Formula & Symmetry & System & Method & Volume [Å³ per atom] & observed \\
\hline
BaSn5 & P6/mmm & - & HISS & 29.9 & - \\
In3B2Sb5 & I-4m2 & - & GGA-PBEsol & 27.1 & - \\
W3Co2Al3 & P-62m & -2.4% biaxial strain in the (11-20) plane & GGA-PBEsol & 14.0 & - \\
FePt3Pd12 & P4/mmm & - & MACE-MPA-0 (machine-learned potential) & 15.2 & - \\
C6H8N2O2 & P2_1/c & under 1.5 GPa & BEEF-vdW & 8.8 & C6H8N2O2 (P21/c) at ambient pressure: volume = 9.13 Å³/atom (100 K, diffraction) \\
Pd8Al & I4/mmm & - & MACE-MPA-0 (machine-learned potential) & 15.2 & - \\
ZnPb4Se5 & R-3m & - & r²SCAN & 27.1 & - \\
Sr3In2O5Te & P4/mmm & - & GGA-PBEsol & 17.9 & - \\